Q: What does DFT-r2SCAN give for titanium nickel germanide (TiNiGe) in No. 62 (+2% strain applied along the [010] axis)?
A: The volume is 13.8 Å³/atom.

Q: What does HSEsol give for MgHg4S3Te2 in R3m?
A: The volume is 28.2 Å³/atom.

Q: What does DFT-HSE06 give for ZrAl3-type Pd<sub>3</sub>In in No. 139 (-1% strain applied along the [001] axis)?
A: The volume is 16.0 Å³/atom.

Task: estimate the DFT-PBEsol result for monoclinic ordered CuScSe₀.₅S₀.₅Te in C2.
Answer: volume 21.0 Å³/atom

Q: What does HISS give for the Ti-Rh compound Ti<sub>2</sub>Rh in No. 139 (-2.4% equibiaxial strain in (001))?
A: The volume is 14.6 Å³/atom.

Task: estimate the HSE12s result for the Pt-Cd-Ag compound Pt<sub>6</sub>CdAg<sub>3</sub> in No. 6 (+1.5% equibiaxial strain in (010)).
Answer: volume 16.3 Å³/atom

Q: What does SevenNet-0 (machine-learned potential) give for calcium indium lead bromide (CaIn<sub>2</sub>PbBr<sub>6</sub>) in No. 146 (+1.5% strain applied along the [0001] axis)?
A: The volume is 37.8 Å³/atom.

Q: What does PET-OMAD-S (machine-learned potential) give for palladium telluride (PdTe) in No. 63?
A: The volume is 22.1 Å³/atom.
As measured, PdTe (P63/mmc) has a volume of 21.17 Å³/atom (diffraction).

Task: estimate the SG4 result for the Zr-In-Zn compound Zr<sub>2</sub>InZn in No. 123.
Answer: volume 19.5 Å³/atom

Q: What does DFT-r2SCAN give for D022 TaNi<sub>3</sub> in No. 139 (+1.2% equibiaxial strain in (100))?
A: The volume is 12.1 Å³/atom.
In experiments on unstrained TaNi3 (I4/mmm), the volume is 12.26 Å³/atom (diffraction).

Q: What does DFT (LDA) give for LaRhAl5 in P4/mmm?
A: The volume is 18.6 Å³/atom.

Q: What does DFT-PBEsol give for the In-Sn compound InSn in No. 123 (under 2 GPa)?
A: The volume is 25.2 Å³/atom.

Task: estimate the DFT-r2SCAN result for silver aluminum oxide (AgAlO<sub>2</sub>) in No. 122.
Answer: volume 12.7 Å³/atom
Measurements on AgAlO2 (P63/mmc) find a volume of 11.09 Å³/atom (diffraction).

Task: estimate the HSE12s+SOC result for Sr2Ni2Ru2Si3Ge in C2.
Answer: volume 17.5 Å³/atom

Q: What does r2SCAN+D3(BJ) give for 3R-MoS2 in R3m?
A: The volume is 17.8 Å³/atom.
In experiments on it, the volume is 17.73 Å³/atom (diffraction).

Task: estimate the DFT-HSE06 result for scandium vanadium boride (ScVB<sub>4</sub>) in No. 71.
Answer: volume 8.6 Å³/atom

Task: estimate the MACE-MPA-0 (machine-learned potential) result for pyrochlore Lu2Ti2O7 in Fd-3m (at 6 GPa).
Answer: volume 11.2 Å³/atom

Task: estimate the DFT (LDA) result for cubic perovskite CsCaCl3 in Pm-3m.
Answer: volume 28.9 Å³/atom

Task: estimate the DFT-HSE06 result for AlNb2GaSb2 in P-4m2.
Answer: volume 19.2 Å³/atom

Q: What does DFT-PBEsol give for InAl<sub>3</sub>Sb<sub>2</sub>As<sub>2</sub> in No. 160?
A: The volume is 27.3 Å³/atom.

Q: What does SevenNet-l3i5 (machine-learned potential) give for scandium aluminum nitride (Sc<sub>3</sub>AlN<sub>4</sub>) in No. 139 (-0.5% equibiaxial strain in (001))?
A: The volume is 10.8 Å³/atom.

Q: What does DFT-r2SCAN give for chalcopyrite ZnSiP<sub>2</sub> in No. 122?
A: The volume is 18.9 Å³/atom.

Q: What does SevenNet-l3i5 (machine-learned potential) give for Ti2IrAl2 in P-1 (remark: doubtful: it relaxed to a cell whose proportions differ from the given one's by over 8%)?
A: The volume is 15.1 Å³/atom.

Task: estimate the DFT-PBEsol result for lead zirconium tantalum oxide (Pb<sub>2</sub>ZrTaO<sub>6</sub>) in No. 160.
Answer: volume 13.8 Å³/atom